With r2SCAN+rVV10, we obtain for W₃MoSe₄Te₄ in Pm ((001) biaxial strain, ε = +1.5%) a density of states within about 0.4 eV of the Fermi level of 0.260 states/eV per atom.
With GFN1-xTB (tight binding), we obtain for ZrS3 in P21/m (remark: doubtful: it relaxed to a cell whose proportions differ from the given one's by over 8%) a hole mass (harmonic mean over directions) of 1.388 m_e. As measured, it has a hole mass of 0.87 m_e (along b, nano-ARPES).